With GGA-PBEsol, we obtain for the (001) surface plane of tetragonal scheelite VBiO4 (5.8 Å film) a computed band gap of 2.6 eV. Calculations on the (0001) surface plane of Ru3Mo (space group P63/mmc) (6.4 Å film) with r²SCAN yield a density of states within about 0.2 eV of the Fermi energy of 1.137 states/eV per atom. Calculations on InScO3 (space group R3c) with r²SCAN yield a hole effective mass m_h* harmonically averaged over directions of 1.964 mₑ. With rev-vdW-DF2, we obtain for In substituting for Sb (site 2 of 2) in PtBiSb (space group R3) (1 in 8) (remark: doubtful: it includes the strain energy of another functional's geometry) a substitutional energy of 0.4 eV. With PBE+D4, we obtain for Au3Ag3Li2 (space group P-6m2) a density of states within about 0.4 eV of the Fermi energy of 0.266 states/eV per atom. Calculations on NiAg2Al3 (space group P4/mmm) with r²SCAN yield a density of states within about 0.2 eV of the Fermi energy of 0.235 states/eV per atom. With GGA-PBE, we obtain for SnGeSi4O12 (space group C2) an average electron effective mass of 0.63 mₑ. With GGA-PBEsol, we obtain for PtRh (space group R-3m) a density of states within about 0.4 eV of the Fermi energy of 1.552 states/eV per atom. With GGA-PBE, we obtain for Ba2CaPbO (space group P4/mmm) an incompressibility of 38 GPa. With SCAN, we obtain for Nb6C5N (space group P-31m) a density of states within about 0.4 eV of the Fermi energy of 0.387 states/eV per atom. Calculations on the (100) surface of Ru3Co (space group Imm2) (5.3 Å film) with GGA-PBEsol yield a computed band gap of 0.0 eV. With PBE+D3(BJ), we obtain for a 2D sheet of Sc2SeTe2 (space group R-3m) (2 layers) an avg. NN distance r_NN of 2.818 Å, a thickness excluding van der Waals radii of 16.39 Å and an average spacing between neighboring layers of 9.712 Å. Calculations on the (110) surface plane of SnZnSb2 (space group I-42d) (8.9 Å film) with PBE+D3 yield an E_vac − E_CBM of 4.3 eV. With GGA-PBE, we obtain for a neutral H interstitial in Zn2Mg5O7 (space group C2/m) (42-atom cell) (remark: doubtful) a total magnetization of the cell of 0.330 Bohr magnetons and a largest on-site spin moment of 0.035 Bohr magnetons. Calculations on Zr substituting for Hf in HfTiO4 (space group Pmc21) (1 in 4) with GGA-PBEsol yield a computed largest eigenvalue gap in the neighborhood of the Fermi level of 2.741 eV and a computed E_gap (HOMO-LUMO) of 2.741 eV. In experiments on HfTiO4 (orthorhombic, Pbcn), the optical gap is 3.42 eV (film, as deposited, indirect allowed transition, XPS Hf:Ti 0.48:0.52, optical absorption). Calculations on the (110) surface plane of Li (space group Im-3m) (7.3 Å film) with SevenNet-0 (machine-learned potential) yield a surface energy of 0.3 J m⁻². Calculations on the (11-20) surface of Li2GeWO6 (space group R-3) (10.1 Å film) with LDA yield an E_vac − E_CBM of 4.8 eV. Calculations on the (11-20) surface plane of Ge3Si3C2 (space group P3m1) (5.0 Å film) with GGA-PBEsol yield a surface energy of 0.8 J m⁻². With PW91, we obtain for neutral antisite Sn on the C sublattice (site 5 of 5) in SnSi4C5 (space group P3m1) (30-atom cell, from the pure elements) (remark: doubtful: it includes the strain energy of another functional's geometry) a ΔE_f of 6.6 eV. With RPBE, we obtain for B replacing C (next to 6 V) in WV3C4 (space group Pm-3m) (12.5% B) a density of states within about 0.4 eV of the Fermi energy of 0.495 states/eV per atom. With MEAM (force field), we obtain for the (110) surface plane of Ni2FeMn (space group P4/mmm) (7.4 Å film) a surface energy of 1.9 J m⁻². Calculations on Si replacing P (next to 3 Ga and 1 In) in CuPt-ordered GaInP2 (space group R3m) (under +1.5% of biaxial strain in the (0001) plane ({111} on the underlying cubic axes), 1 in 14) with GGA-PBE yield a substitutional energy of 1.6 eV. Calculations on a neutral Te vacancy defect (site 1 of 3) in MoWSeTe3 (space group P3m1) (24-atom cell, from the pure elements) with PW91 (remark: doubtful: it includes the strain energy of another functional's geometry) yield a ΔE_f of 2.2 eV. Calculations on Na3SbS4 (space group I-43m) with r²SCAN yield a unit-cell edge length a of 7.165 Å, a crystallographic density D_x of 2.880 g/cm³, an avg. NN distance r_NN of 2.569 Å and a separation of the closest pair of atoms of 2.347 Å. As measured, Na3SbS4 (I-43m) has a = 7.191 Å (powder XRD). Calculations on vanadium replacing Ti in TiZrTe4 (space group P2/m) (1 in 4) with PBE+D3(BJ) yield a substitutional energy of 1.3 eV. With GGA-PBEsol, we obtain for the (311) surface plane of Rh (space group Fm-3m) (9.1 Å film) an E_vac − E_F of 4.9 eV. When Rh (fcc, Fm-3m) is measured, the work function is 4.8 eV (photoelectric). Calculations on the (110) surface of Ac (space group Fm-3m) (7.8 Å film) with PET-MAD-S 1.6 (machine-learned potential) yield a surface energy of 0.7 J m⁻². Calculations on Au3AgIn (space group P3m1) with PET-OMat-S (machine-learned potential) yield a C11 of 90.54 GPa, a C12 of 102.0 GPa, a C13 of 69.56 GPa, a C33 of 125.8 GPa and a C44 of 5.35 GPa. Calculations on the (010) surface plane of Zr2HfCN2 (space group Imm2) (6.9 Å film) with GGA-PBEsol yield an E_vac − E_F of 2.6 eV. Calculations on a sheet of HfZrS4 (space group P2/m) (2 layers) with GGA-PBEsol yield a computed band gap of 0.9 eV. Calculations on a 2D sheet of Sb2Te3 (space group R-3m) (1 layer) with revPBE+D3 yield a computed lowest direct band-gap energy E_dir of 0.928 eV. Calculations on WTiCP (space group R3m) with r²SCAN yield a density of states within about 0.2 eV of the Fermi energy of 0.505 states/eV per atom and a Fermi-surface average of v_F of 4.061 10⁵ m/s.